Calculated properties

1. rhombohedral InBN2 in R32, #155, at 12 gigapascals: hybrid DFT (HSE06) calculated Eg 0.00 eV
2. orthorhombic ordered GeS0.25Se0.5Te0.25 in Pmmm, #47: DFT (LDA) (remark: doubtful: it includes the strain energy of another functional's geometry) formation energy -0.21 eV atom⁻¹
3. SrAl2ZrO6 in R32: DFT (PBE) average electron effective mass 1.47 m_0
4. orthorhombic KNa2S3 in Amm2, #38: PET-OMAD-S (machine-learned potential) atomic volume 24.7 A^3/atom
5. orthorhombic CuEuP2 in Pnma, #62: PBE+U total magnetic moment per atom 0.00 Bohr magnetons per atom
6. rhombohedral RuBiO3 in R3m, #160: DFT (r2SCAN) mean density of states in a window of roughly ±0.2 eV centred on EF 0.319 states/eV per atom, spin polarization around the Fermi energy -98.72 %, maximum local spin moment 0.610 μB
7. rhombohedral PtMgSr3O6 in R-3c, #167: HSE06@PBE calculated Eg 4.59 eV
8. orthorhombic W6Nb in Fmmm, #69, -3% [100] uniaxial strain: RPBE (remark: doubtful: the k-mesh, or the interpolation on it, may be too coarse) mean density of states in a window of roughly ±0.2 eV centred on EF 0.413 states/eV per atom
9. cubic TaZrC2 in Fd-3m, #227: MS2 (remark: doubtful: it includes the strain energy of another functional's geometry) energy relative to the R-3m ordering -0.250 meV per atom
10. β-silicon nitride, (0001) in-plane biaxial strain of -1.6%: PET-OMAD-S (machine-learned potential) strain-induced change in total energy 8.894 meV per atom, average in-plane stress (σxx + σyy)/2 (tensile > 0) -8.583 GPa
11. zinc-blende FeN in F-43m, -0.8% uniaxial strain along [110]: PET-OMat-S (machine-learned potential) min. optical phonon freq. at Γ (imag. as negative) 607.9 cm⁻¹
12. rhombohedral Al3ScZn2O8 in R-3m, #166: MACE-MPA-0 (machine-learned potential) atomic volume 10.4 A^3/atom
13. ZrMoS5 in I4mm: DFT (r2SCAN) mean density of states in a window of roughly ±0.2 eV centred on EF 0.478 states/eV per atom
14. L12 Ga3Lu: DFT (r2SCAN) incompressibility 79 GPa
15. trigonal SrBa2Si6 in P-3m1, #164, (10-10) in-plane biaxial strain of +0.75%: DFT (PBEsol) mean density of states in a window of roughly ±0.2 eV centred on EF 0.302 states/eV per atom, strain-induced change in total energy 0.727 meV per atom, average in-plane stress (σxx + σyy)/2 (tensile > 0) 0.712 GPa
16. rhombohedral TiHfC in R3m, #160: DFT (PBE) atomic volume 14.8 A^3/atom
17. orthorhombic MnGeO4 in Cmmm, #65, cell parameters taken from MnSnO4: DFT (r2SCAN) total magnetic moment per atom 0.50 Bohr magnetons per atom
18. monoclinic Cu4O2SeS in P2, #3, (001) in-plane biaxial strain of -0.75%: PBE+D3(BJ)+U mean density of states in a window of roughly ±0.2 eV centred on EF 0.398 states/eV per atom
19. cubic AuAgPd2 in Fm-3m, #225: DFT (LDA) (remark: doubtful) mean density of states in a window of roughly ±0.2 eV centred on EF 0.559 states/eV per atom, mean Fermi velocity ⟨vF⟩ 3.569 10⁵ m/s
20. paraelectric lithium tantalate, -2.25% [1-100] uniaxial strain: PW91 strain-induced change in total energy 4.070 meV per atom, longitudinal stress in uniaxial tension (+) or compression (−) -5.412 GPa
21. rhombohedral Al3PtPd3Ge in R3, #146: DFT (r2SCAN) mean density of states in a window of roughly ±0.2 eV centred on EF 0.215 states/eV per atom
22. TlAl2CAs in P4mm, on the lattice of TlAl2CP: rev-vdW-DF2 calculated Eg 0.00 eV
23. ε-dititanium nitride in P4_2/mnm, #136, at 4 gigapascals: PET-MAD-S 1.6 (machine-learned potential) atomic volume 12.1 A^3/atom; vs experimental value: Ti2N (P42/mnm) at ambient pressure: volume 12.37 Å³/atom (diffraction)
24. orthorhombic Ge3Si11 in Imm2, #44, at 1.5 gigapascals: r2SCAN+rVV10 average electron effective mass 0.28 m_0